Computed values

cubic ZnPtAs [F-43m] | HSE03+SOC | volume per atom: 17.7 A^3/atom
tetragonal BeAg₂TiS₄ [I-42m], -1% uniaxial strain along [100] | r2SCAN+rVV10 | volume per atom: 19.9 A^3/atom
SrO2 [Cmcm] | r2SCAN | volume per atom: 17.4 A^3/atom; vs lab value: SrO2 (I4/mmm): volume 13.76 Å³/atom (diffraction)
Ti2Mo2S5Se3 [P3m1] | rVV10 | volume per atom: 20.2 A^3/atom
cubic MnIrTe [F-43m] | TM | volume per atom: 18.8 A^3/atom
hexagonal Hf₄InGeN₂ [P-6m2] | BEEF-vdW | volume per atom: 16.2 A^3/atom
AgInGeTe2S2 [C2] | PBEsol | volume per atom: 28.0 A^3/atom
orthorhombic Al₂Ge₂Se₃S [Fmm2] | HSE06 | volume per atom: 22.7 A^3/atom
rhombohedral C₃Si₇ [R3m] | HSE06 (remark: doubtful: this method may have relaxed the cell to another structure than the given one) | volume per atom: 14.2 A^3/atom
Al4P2AsSb [P-42m] | r2SCAN | volume per atom: 23.1 A^3/atom
tetragonal Ti₃Pd [I4/mmm] | EAM (force field) (remark: doubtful: it relaxed to a cell whose proportions differ from the given one's by over 8%) | volume per atom: 17.4 A^3/atom
trigonal Zr₄In₂BN [P-3m1] | PBEsol | volume per atom: 18.1 A^3/atom
orthorhombic ScAlRh₂ [Immm] | SevenNet-l3i5 (machine-learned potential) | volume per atom: 15.2 A^3/atom
Pt4Au [I4/m] | PBEsol | volume per atom: 15.4 A^3/atom
rhombohedral Pb₃SnSe₃Te [R3m], -3% biaxial strain in the (0001) plane | r2SCAN (remark: doubtful: the cell's symmetry or starting geometry may have kept it from a lower structure) | volume per atom: 29.3 A^3/atom
trigonal Cs₂CaO₂ [P-3m1] | r2SCAN | volume per atom: 23.9 A^3/atom